First-principles data

Compound  Space group  Case  Functional  Remark  Result  measured
Co3PtPd3Al  C2/c  -  PBEsol  -  electronic DOS in a window of about ±0.4 eV centered on the Fermi energy 1.093 states/eV per atom; spin polarization near E_F -64.67 %; largest local spin magnetic moment μ_spin 1.742 μ_B  -
BaSr2Co3O6  C2, no. 5  -  LDA  -  electronic DOS in a window of about ±0.4 eV centered on the Fermi energy 0.702 states/eV per atom; spin polarization near E_F -88.41 %; largest local spin magnetic moment μ_spin 2.439 μ_B  -
RbK4CuAs2  R-3m, no. 166  in the RbK4CuSb2 lattice  PET-MAD-S 1.6 (machine-learned potential)  -  stiffness matrix element C44 5.14 GPa; ν_H 0.259; isotropic aggregate V_P 2.644 km s⁻¹; polycrystalline transverse sound velocity 1.508 km s⁻¹; Debye temperature Θ_D from the average sound velocity 151.2 K  -
NaBiTi2O6  R3  -1.2% biaxial strain in the (0001) plane  mBJ  -  conduction-band effective mass 1.61 mₑ  -
NbMn2Fe  P4/mmm, no. 123  -  rVV10  -  atomic volume 13.1 A^3/atom  -
SnGe3Si6  R3m  -  GFN1-xTB (tight binding)  -  min. optical phonon freq. at Γ (imag. as negative) 33.28 cm^-1  -
A15 V3Ga  Pm-3n  spins alternating (111) planes  r2SCAN  doubtful  magnetization M 0.00 μ_B/atom  -
CaTiO3  P4mm, no. 99  -  PBEsol  -  ρ 3.886 g/cm^3; avg. NN distance r_NN 1.966 Å; unit-cell edge length a 3.801 Å; c 4.021 Å; ⟨d_NN⟩ (Ca site, 12-fold coordination) 2.770 Å  CaTiO3 (perovskite, Pnma): density = 4 g/cm³ (approximate)
ordered GaP0.2As0.8  Imm2, no. 44  +3% (001) biaxial strain  WC  -  calculated E_g 0.28 eV  unstrained GaP0.2As0.8 (alloy, F-43m): band gap = 1.62 eV (300 K)
FeCo3Ni12  P4/mmm, no. 123  -  MACE-MPA-0 (machine-learned potential)  -  Voigt–Reuss–Hill shear modulus 106.8 GPa; isotropic Young's modulus in the Voigt–Reuss–Hill (VRH) scheme 275.4 GPa; stiffness matrix element C11 312.1 GPa; stiffness matrix element C12 170.0 GPa; stiffness matrix element C13 171.0 GPa; stiffness matrix element C33 313.7 GPa  -
Ba4PtLi  C2/m  -  HSE06  -  atomic volume 52.7 A^3/atom  -
SbO2  I41/amd, no. 141  -  HSE06  -  calculated E_g 0.00 eV  SbO2 (Pna21): band gap = 3.26 eV (powder, UV-vis absorption at room temperature)
Mg2Ta2O7  C2/m  -0.5% uniaxial strain along [100]  HSE06  -  calculated smallest direct gap 5.584 eV; optical transition energy (median) 10.46 eV  -
WRh3  I4/mmm, no. 139  -  PET-MAD-S 1.6 (machine-learned potential)  -  Voigt–Reuss–Hill shear modulus 131.9 GPa; isotropic Young's modulus in the Voigt–Reuss–Hill (VRH) scheme 336.8 GPa; structural energy difference relative to the P63/mmc form 64.57 meV atom⁻¹; ν_H 0.277; isotropic aggregate V_P 5.433 km s⁻¹; polycrystalline transverse sound velocity 3.018 km s⁻¹  -
cubic Ba2BiTaO6  -  pressure: 2.5 GPa  PET-OMat-S (machine-learned potential)  -  atomic volume 16.1 A^3/atom  -
CsZn4As3  P4/mmm, no. 123  -  MS1  -  electronic DOS in a window of about ±0.2 eV centered on the Fermi energy 0.058 states/eV per atom  -